Calculated properties

formula, symmetry, case, theory, remark, result, observed
RbLi2BiBr3Cl3, P1, -, LDA, -, cell volume per atom 29.5 Å³/atom, -
CrPtPdCu, F222, -, optPBE-vdW, -, magnetization M 0.71 μ_B/atom, -
Zn2TeSe, Cm, "+2.4% biaxial strain in the (001) plane, other dimensions held", DD-RSH-CAM+SOC, -, theoretical minimum direct band gap 2.237 eV, "unstrained ZnSe0.5Te0.5 (alloy, F-43m): band gap = 2.3 eV"
KAcSnPbSe4, I-4m2, -, HSE06, -, E_form -1.22 eV per atom, -
Ti3NbC4, R-3m, -, r2SCAN, -, room-temperature resistivity 21.4 uOhm cm, -
CsKZn2P2, P-3m1, -, PET-OMat-S (machine-learned potential), -, G_Hill 22.97 GPa; aggregate Young's modulus Y (VRH) 56.57 GPa; elastic stiffness constant C11 100.2 GPa; elastic stiffness constant C12 28.01 GPa; elastic stiffness constant C13 9.57 GPa; elastic stiffness constant C33 48.12 GPa, -
LaTi2AlC, P4/mmm, -, r2SCAN, -, calculated density 4.783 g/cm³; mean NN distance 2.420 Å; Ti–neighbour distance averaged over the 2 closest atoms 2.171 Å; La–neighbour distance averaged over the 2 closest atoms 2.520 Å, -
RbAg2H3, Immm, on the lattice of RbNa2H3, PBEsol, -, density of states within about 0.2 eV of the Fermi energy 0.145 states/eV per atom, -
Mg2ScWS3O3, P1, -, HSE06, "doubtful: a missing or small moment may come from starting with too little spin, or none", density of states within about 0.2 eV of the Fermi energy 0.248 states/eV per atom, -
CdZn4Se2Te3, R3m, -1% uniaxial strain along [1-100], PET-OMat-S (machine-learned potential), -, cell volume per atom 28.3 Å³/atom, -
Sc2AgIn, P4/mmm, at 1 GPa, HSE03, doubtful; without LO-TO splitting, highest optical phonon frequency at Γ 223 cm^-1, -
In4GaAl3P8, P-4m2, -, SCAN, -, theoretical E_g 1.84 eV, -
SrCaBi3, C2/c, -, MACE-MPA-0 (machine-learned potential), -, "G_Hill 14.45 GPa; aggregate Young's modulus Y (VRH) 38.29 GPa; max. Γ phonon freq. (computed cell) 131.6 cm^-1; energy of mixing ΔE_mix (reference states: Ca2Bi3 and Sr2Bi3, both in space group Immm) 7.159 meV/atom; Poisson's ratio ν_H in the Hill approximation 0.325; polycrystalline longitudinal elastic wave velocity v_l 2.808 km/s", -
Ti3W2Al, P4/mmm, -, PBEsol, -, bulk modulus B_0 164 GPa, -
CrWPt2, C2/m, -, PBEsol, -, unit-cell parameter a 5.350 Å; cell length b 7.919 Å; cell length c 2.702 Å; calculated density 18.16 g/cm³; mean NN distance 2.675 Å; Cr–neighbour distance averaged over the 12 closest atoms 2.726 Å, -
B5PAs2Sb2, Imm2, -, PET-OMat-S (machine-learned potential), -, G_Hill 101.3 GPa; aggregate Young's modulus Y (VRH) 235.4 GPa; Poisson's ratio ν_H in the Hill approximation 0.163; empirically estimated Vickers hardness 15.29 GPa; polycrystalline longitudinal elastic wave velocity v_l 6.914 km/s; transverse elastic wave velocity in the polycrystal 4.389 km/s, -
W3VCN, Imm2, +3% biaxial strain in the (010) plane, r2SCAN, -, cell volume per atom 12.3 Å³/atom, -
TaCuAl2, P4/mmm, -, PBEsol, -, density of states within about 0.2 eV of the Fermi energy 0.260 states/eV per atom; average electron speed at the Fermi level 6.387 10⁵ m/s; G_Hill 93.30 GPa; aggregate Young's modulus Y (VRH) 232.7 GPa; elastic stiffness constant C11 257.0 GPa; elastic stiffness constant C12 106.8 GPa, -
Be2Zn3Se4Te, R3m, -, HSE06, -, theoretical minimum direct band gap 2.535 eV, -
HgZn5Se6, C222, -, PET-MAD-S 1.6 (machine-learned potential), -, E_form -0.76 eV per atom, -
1T-vanadium(IV) telluride, P-3m1, -, PBEsol+DMFT, -, maximum long-time d-shell magnetic moment in the paramagnetic phase 1.089 μ_B; instantaneous d-shell moment (maximum over sites) 2.157 μ_B; mass enhancement m*/m 2.083, -
RbKS, F-43m, -, HLE17, -, average electron effective mass 0.43 m0, -
h-BN, P63/mmc, +1.5% shear strain between [0001] and [1-100], DD-PBE0, -, theoretical minimum direct band gap 6.836 eV, "BN (hexagonal (layered), P63/mmc): smallest direct gap = 6.42 eV (film, 300 K, photocurrent excitation spectroscopy)"
In3NAsSb, Cm, -, PBEsol, -, density of states within about 0.4 eV of the Fermi energy 0.196 states/eV per atom, -
2H-chromium disulfide, -, +3.6% shear strain between [11-20] and [0001], r2SCANh, -, theoretical E_g 1.30 eV, -
InGaTe2, I4/mcm, -0.5% uniaxial strain along [100], BEEF-vdW, doubtful: the gap is so narrow that the bands may be crossed or inverted, theoretical E_g 0.12 eV, -
BaSr3Hg4In4, Pm, -, r2SCAN, -, theoretical E_g 0.00 eV, -
Zn4SeTe3, Pmm2, -, Stillinger-Weber (force field), -, bulk modulus B_0 64 GPa, -
LuY3Ag2, P4/mmm, -, PBEsol, -, "elastic stiffness constant C33 82.53 GPa; elastic stiffness constant C44 39.22 GPa; ħω_p (directional average) 3.466 eV; ħω_p,ab 4.050 eV; Drude plasma energy ħω_p along the c axis 1.800 eV; directionally averaged resistivity–mean free path product 15.48 10⁻¹⁶ Ω m²", -
ZrAuCu4, F-43m, +1.6% biaxial strain in the (111) plane, r2SCAN, -, unit-cell parameter a 6.965 Å; calculated density 10.67 g/cm³; mean NN distance 2.571 Å; minimum first-shell coordination distance d_min of Cu 2.433 Å; distance from Cu to its farthest first-shell neighbor 2.493 Å; strain along the (111) plane normal -1.239 %, -
CsRb2MgBr5, Immm, -, PBEsol, -, E_form -1.82 eV per atom, -
Ba2GaO4, I4/mmm, -, PBEsol, -, elastic stiffness constant C44 38.21 GPa; Poisson's ratio ν_H in the Hill approximation 0.321; polycrystalline longitudinal elastic wave velocity v_l 4.828 km/s; transverse elastic wave velocity in the polycrystal 2.477 km/s; Θ_D (elastic) 335.3 K, -